Pb2ZrTiO6 in Pmm2, Sb substituting for Pb, 1 in 8
functional: MACE-MPA-0 (machine-learned potential)
substitution energy E_sub: 0.59 eV

BaCd2P2 in No. 164, (10-11) slab, t_film = 10.3 Å
functional: SevenNet-0 (machine-learned potential)
surface formation energy: 0.32 J/m²

SnGe2STe2 in Cm, (010) surface, 6.3 Å film
functional: PBE0@PBE
computed Eg: 1.59 eV

face-centered cubic Cu, (111) slab, t_film = 12.6 Å
functional: PBE
vacuum work function: 4.84 eV
experimental value: work function 4.9 eV (fcc, (111) face, STM local work function spectroscopy)

BrKPTi in No. 160, (11-20) slab, t_film = 3.8 Å
functional: PET-OMat-S (machine-learned potential)
surface formation energy: 0.25 J/m²

Hf2TiSiO8 in Cmm2, neutral O vacancy (site 2 of 4), 24-atom cell, from the pure elements
functional: BLYP
remark: doubtful: it includes the strain energy of another functional's geometry
energy of formation: 5.77 eV

LiYS2 in R-3m, (11-20) surface, 5.8 Å film
functional: PET-OMat-S (machine-learned potential)
surface formation energy: 0.97 J/m²

VRuNb2O8 in Immm
functional: PBEsol
remark: doubtful
DOS near EF (about ±0.4 eV): 0.507 states/eV per atom
spin polarization near EF: 58.79 %
largest atomic spin magnetic moment: 1.146 μ_B
ΔE_mix vs. Cmmm RuNbO4 and Cmmm VNbO4: -8.614 meV/atom